Simulation summary

With r2SCAN meta-GGA, we obtain for ordered Ga0.2Al0.8N (I-4, tetragonal) (remark: doubtful) an electron effective mass m* of 0.38 m₀.
With r2SCAN+SOC, we obtain for TiRh2Al8 (Immm) a DOS within ~0.4 eV of EF of 0.328 states/eV per atom.
With PET-OMat-S (machine-learned potential), we obtain for NiAg8 (I4/mmm, tetragonal) a G_Hill of 24.36 GPa, an E_Hill of 67.39 GPa, a single-crystal elastic constant C11 of 137.2 GPa, a single-crystal elastic constant C12 of 63.02 GPa, a single-crystal elastic constant C13 of 88.82 GPa and a single-crystal elastic constant C33 of 111.4 GPa.
With r2SCANh, we obtain for an In_Ga center (site 1 of 3) in Ga3Al3AsSb5 (Pm, monoclinic) (1 of 6 replaced) a calculated largest Eg near the Fermi energy of 1.103 eV and a calculated HOMO-LUMO gap of 1.103 eV.
With PET-MAD-S 1.6 (machine-learned potential), we obtain for V2NbGa2 (P4/mbm) a formation energy of -0.25 eV atom⁻¹.
With sX-LDA, we obtain for digallium pentatelluride (I4/m, tetragonal) a calculated largest Eg near the Fermi energy of 1.330 eV and a calculated HOMO-LUMO gap of 1.330 eV. As measured, Ga2Te5 (I4/m) has a smallest direct gap of 1.36 eV (film, optical absorption corrected for scattering).
With SG4, we obtain for Ti3Ga (Pm-3m, cubic) a V/N of 15.7 Å³/atom. In experiments on Ti3Ga (P63/mmc), the volume is 16.54 Å³/atom (diffraction).
Calculations on a Sn_In^{×} center (site 2 of 7) in Ag3In7Sn2 (P3m1, trigonal) (supercell of 36 atoms) with DFT (PBEsol) yield a mean outward NN displacement Δr around the defect of -0.018 Å and a greatest distance moved by any host atom of 0.126 Å.
With optB88-vdW, we obtain for Ir6NiRu (Cmmm) a DOS within ~0.4 eV of EF of 1.107 states/eV per atom.
With HSE06 hybrid DFT, we obtain for a V_Ag^{×} center in BaPd2Ag4 (I4/mmm, tetragonal) (28-atom supercell, elemental reference states) (remark: doubtful: it includes the strain energy of another functional's geometry) a formation energy E_f of 0.21 eV.
With MACE-MPA-0 (machine-learned potential), we obtain for a V_Co^{×} center (next to 6 Co, 5 Ni and 1 Pd) in Co5Pd4Ni3 (Cm, monoclinic) (36-atom supercell, elemental reference states) a formation energy E_f of 1.69 eV.
Calculations on a Li_Mg center in Mg4LaY (F-43m, cubic) (1 of 32 replaced) with DFT (PBEsol) yield a substitution energy of 0.24 eV.
Calculations on Co5PtNi2 (Cm, monoclinic) with PET-OMat-S (machine-learned potential) yield a bulk modulus B of 193 GPa.
Calculations on the (110) surface plane of MnAuAg (I4mm, tetragonal) (film thickness 9.4 Å) with HSEsol (remark: doubtful: it includes the strain energy of another functional's geometry) yield an E_surf of 1.12 J/m².
With DFT (PBEsol), we obtain for a Pt_Ge center in MnGaGe (P4/nmm, tetragonal) (1 of 8 replaced) a DOS within ~0.4 eV of EF of 0.492 states/eV per atom, a spin polarisation in the vicinity of the Fermi level of -20.79 %, a cell spin magnetic moment of 15.15 μB and a maximum atom-resolved spin moment of 2.037 μB.
Calculations on a Ga_P^{×} center (site 6 of 8) in ordered In0.5Ga0.375Al0.125P (Pm, monoclinic) (supercell of 32 atoms) with r2SCAN meta-GGA yield a mean outward NN displacement Δr around the defect of 0.086 Å and a greatest distance moved by any host atom of 0.140 Å.